DFT results

Calculations on Hg2GeTe4 [I-42m] with G0W0 with spin-orbit coupling yield a calculated E$_{gap}$ of 0.97 eV. In the lab, Hg2GeTe4 (I-4) shows a band gap of 0.4 eV (polycrystal, Goldsmid-Sharp estimate from the measured Seebeck maximum). Calculations on Ti$_2$Ta$_7$Al$_6$ [Cmmm, no. 65] with a learned potential, quasi-harmonic to first order, on a structure that the potential relaxed and DFT didn't yield a MLIP-predicted c-axis CTE at 300 K of 10.8 ppm/K. With r²SCAN+D4, we obtain for HfIr3Te2 [P-3m1] a cell volume per atom of 20.0 Å³/atom. Calculations on zeta-vanadium pentoxide (temperature: 300) with Boltzmann equation in the hybrid HSE06 yield an average lattice thermal conductivity at 300 K from the Boltzmann transport equation (HSE06) of 4.04 W m⁻¹ K⁻¹, a smallest eigenvalue of κ$_{lat}$ (HSE06, phonon BTE, T = 300 K) of 1.95 W m⁻¹ K⁻¹, a HSE06 Boltzmann-transport lattice thermal conductivity anisotropy (highest/lowest direction) at 300 K of 3.28, a mean relative phonon linewidth at 300 K (BTE, HSE06) of 3.24 % and a wave-like tunneling fraction of κ$_L$ at 300 K from the Boltzmann transport equation with HSE06 of 13.80 %. In the lab, V2O5 (Pmmn) shows a thermal conductivity of 4.4 W/(m K) (298 K). Calculations on wurtzite gallium arsenide [P6$_3$mc, no. 186] with r2SCAN yield a crystallographic density D$_x$ of 5.28 g cm⁻³, an energy above the convex hull of competing phases of 11 meV atom⁻¹ and an E$_{coh}$ of 3.30 eV per atom. In experiments on GaAs (F-43m), the cohesive energy is 3.26 eV per atom (bulk 3D crystal). In experiments on GaAs (cubic, F-43m), the density is 5.3 g/cm³ (single crystal). With r²SCAN, with independent particles, we obtain for IrPdIn2 [Fm-3m] (gap: HSE06) a thickness giving an optical density (OD) of 3 at a wavelength of 193 nm of 48 nm, an index of refraction of the film at 193 nm of 2.29 and a 193 nm k value of the film of 2.18. Calculations on CsCuZnTiSe4 [Ama2] with HSEsol yield a calculated E$_{gap}$ of 2.62 eV. With r2SCAN, we obtain for Fe$_{10}$Co$_3$Si$_{11}$ [P3, no. 143] a shear modulus of elasticity of 129 GPa and a modulus of elasticity of 324 GPa. With linear response in r²SCAN, we obtain for Ho4NiGa12 [Im-3m] an electron-phonon coupling constant of 0.25. Calculations on ordered W$_{0.5}$Mo$_{0.5}$GeAs [Cm, no. 8] with HSE06 (remark: without spin-orbit coupling) yield a calculated E$_{gap}$ of 0.08 eV. With r2SCAN, we obtain for Ba$_3$W$_2$O$_9$ [R$\bar{3}$c, no. 167] a cell volume per atom of 14.9 Å³/atom. Measurements on Ba3W2O9 (R-3c) find a volume of 14.80 Å³/atom (diffraction). With r²SCAN+DMFT at 600 K with no U on the anions, we obtain for Ni$_2$Ge$_3$O$_8$ [C2/m, no. 12] a DMFT absorption coefficient at 633 nm of 0.0 per μm.